Measurements on undoped ScVO4 (I41/amd) find an optical gap of 3.49 eV (77 K, lowest band of the luminescence excitation spectrum). HSE06 predicts that Re substituting for V in zircon-type ScVO4 (I41/amd) (1 in 8) has a calculated largest energy gap near the Fermi level of 2.559 eV, a calculated E_LUMO − E_HOMO of 1.647 eV and a net spin magnetic moment per cell of 2 Bohr magnetons. HSE06 gives SnHg3S4 (I-42m) a calculated largest energy gap near the Fermi level of 1.202 eV and a calculated E_LUMO − E_HOMO of 1.202 eV. HISS+SOC gives W3MoS6Se2 (Imm2) a calculated largest energy gap near the Fermi level of 1.149 eV and a calculated E_LUMO − E_HOMO of 1.149 eV. GW (G₀W₀@r2SCAN) predicts that neutral Ge on the Si site (Ge_{Si}) in SnGeSi4N8 (I-4) (simulation box of 28 atoms) has a calculated largest energy gap near the Fermi level of 4.503 eV and a calculated E_LUMO − E_HOMO of 4.503 eV. evGW0@r2SCAN gives Ge incorporated on the Sn sublattice (Ge_{Sn}) in LiSnBr3 (R3c) (1 of 8 replaced) a calculated largest energy gap near the Fermi level of 4.844 eV and a calculated E_LUMO − E_HOMO of 4.844 eV. HSE06 predicts that Al incorporated on the Sn sublattice (Al_{Sn}) in HfSnO4 (Cmmm) (1 of 8 replaced) has a calculated largest energy gap near the Fermi level of 4.019 eV and a calculated E_LUMO − E_HOMO of 0.000 eV. HISS predicts that neutral O at an interstitial site (O_{i}) in ordered Sn0.125Ge0.125Si0.75 (P3m1) (simulation box of 32 atoms) has a calculated largest energy gap near the Fermi level of 0.509 eV and a calculated E_LUMO − E_HOMO of 0.509 eV. DD-r2SCANH predicts that As incorporated on the S sublattice (As_{S}) (site 4 of 4) in RbIn5S8 (C2/m) (1 of 16 replaced) (remark: doubtful) has a calculated largest energy gap near the Fermi level of 1.336 eV. HSE06 gives Bi incorporated on the Te sublattice (Bi_{Te}) (site 2 of 7) in Cd2Hg2Zn3Te7 (Cm) (1 of 21 replaced) (remark: doubtful: a missing or small moment may come from starting with too little spin, or none) a calculated largest energy gap near the Fermi level of 0.615 eV, a calculated E_LUMO − E_HOMO of 0.000 eV, a net spin magnetic moment per cell of 0.000 Bohr magnetons and a maximum site-projected spin moment of 0.000 Bohr magnetons. HSE06 gives CuH3NCl (I213) a calculated largest energy gap near the Fermi level of 3.584 eV and a calculated E_LUMO − E_HOMO of 3.584 eV. HSE06 predicts that Cs incorporated on the Rb sublattice (Cs_{Rb}) in RbKPtTe2 (Imm2) (1 of 8 replaced) has a calculated largest energy gap near the Fermi level of 1.609 eV and a calculated E_LUMO − E_HOMO of 1.609 eV. LDA predicts that Cl incorporated on the Se sublattice (Cl_{Se}) in Al4C2SSe (I-4) (1 of 8 replaced) has a calculated largest energy gap near the Fermi level of 1.419 eV and a calculated E_LUMO − E_HOMO of 0.000 eV.